Calculated properties

At the r2SCAN+rVV10 level, Ta2Ni3Ga (P63/mmc) shows a volume of 13 Å³/atom.

According to r2SCAN, ScPt2Cu (P4/mmm) has a volume of 15 Å³/atom.

At the r2SCAN level, Sc6Pt5Ga (Cmmm) shows a volume of 18 Å³/atom.

At the r2SCAN+rVV10 level, Hg8Zn3FeSe12 (P1) shows a volume of 27 Å³/atom.

According to r2SCAN+rVV10, BiInSe (Pnma) has a volume of 31 Å³/atom.

According to r2SCAN, Hg (R-3m) (spin-unpolarized) has a volume of 27 Å³/atom. As measured, Hg (R-3m) has a volume of 23.35 Å³/atom (diffraction).

According to r2SCAN+rVV10, NaPd2Te3 (P-3m1) has a volume of 26 Å³/atom.

At the r2SCAN level, La3Cd (Pm-3m) shows a volume of 33 Å³/atom.

At the r2SCAN level, hcp Cd (P63/mmc) (spin-unpolarized) shows a volume of 22 Å³/atom. Measurements on Cd (P63/mmc) find a volume of 21.59 Å³/atom (diffraction).

At the r2SCAN+U level, Sr2NiWO6 (P21/c) shows a volume of 12 Å³/atom. When Sr2NiWO6 (I4/m) is measured, the volume is 12.22 Å³/atom (diffraction).

At the r2SCAN level, Sc3Mg2Os (P-3m1) shows a volume of 20 Å³/atom.

At the r2SCAN+rVV10 level, YIn3S6 (I41/amd) (no spin) shows a volume of 24 Å³/atom.